TiMnIrRu (#131) | DFT-PBEsol | volume: 13.7 Å3/atom
Ca$_2$SbPO$_6$ (#63) | DFT-PBEsol | volume: 15.1 Å3/atom
face-centered cubic Ar, biaxial ε$_∥$ = +1.6%, (111) plane | rVV10 | volume: 34.9 Å3/atom
BaLa$_2$PdO$_5$ (#127) | DFT-PBEsol | volume: 15.3 Å3/atom
RuIrCo (#156), pressure: 8 GPa | DFT-PBEsol | volume: 12.4 Å3/atom
Pd$_4$AuIn (#12), biaxial ε$_∥$ = +1.6%, (001) plane | PET-OMAD-S (machine-learned potential) | volume: 15.8 Å3/atom
W$_2$Co$_8$NiGa (#156) | MACE-MPA-0 (machine-learned potential) | volume: 11.8 Å3/atom
SrTe$_3$ (#113) | AM05 | volume: 31.4 Å3/atom
Cu$_2$Ni$_3$Sn$_2$ (#12), biaxial ε$_∥$ = -1.5%, (001) plane | DFT-r2SCAN | volume: 15.5 Å3/atom
BaAl$_2$SnO$_6$ (#14), pressure: 2.5 GPa | PET-OMAD-S (machine-learned potential) | volume: 13.0 Å3/atom
YTi$_3$N$_4$ (#194) | r2SCAN+SOC | volume: 10.5 Å3/atom
ordered InP$_{0.25}$As$_{0.25}$Sb$_{0.5}$ (#121) | DFT-r2SCAN | volume: 31.0 Å3/atom
Co$_6$RhNi (#25) | DFT-PBEsol | volume: 10.9 Å3/atom
Ge2C3 (Imm2) | r2SCAN+rVV10 | volume: 11.1 Å3/atom
Mg$_2$Y$_3$ (#123), pressure: 4.5 GPa | optPBE-vdW | volume: 25.9 Å3/atom
CdAl$_4$Sb$_4$Se (#160), +2.4% uniaxial strain parallel to [11$\bar{2}$0] | PET-MAD-S 1.6+D3(BJ) (machine-learned potential) | volume: 29.2 Å3/atom
I2Br (C2), +0.5% uniaxial strain along [100] | HSE06+D3 (remark: doubtful: it relaxed to a cell whose proportions differ from the given one's by over 8%) | volume: 45.6 Å3/atom
Ba$_2$ZnWO$_6$ (#225) | DFT-PBEsol | volume: 13.3 Å3/atom; vs experiment: volume 13.37 Å³/atom (diffraction)
ordered Sn$_{0.375}$Ge$_{0.3125}$Si$_{0.3125}$ (#156) | DFT-r2SCAN | volume: 26.2 Å3/atom
TiNiAl$_6$ (#12), C2/m site ordering, fraction of unlike pairs = 50% | DFT-r2SCAN | volume: 14.8 Å3/atom
Li$_2$BaSiO$_4$ (#121) | MACE-MPA-0 (machine-learned potential) | volume: 12.8 Å3/atom; vs experiment: Li2BaSiO4 (P63cm): volume 12.55 Å³/atom (298 K, diffraction)
Rb$_2$KNbO$_4$ (#121) | SevenNet-0+D3(BJ) (machine-learned potential) | volume: 23.2 Å3/atom
SrHfSb$_2$ (#166) | DFT-r2SCAN | volume: 30.1 Å3/atom
YHfN$_2$ (#166) | DFT-r2SCAN | volume: 12.8 Å3/atom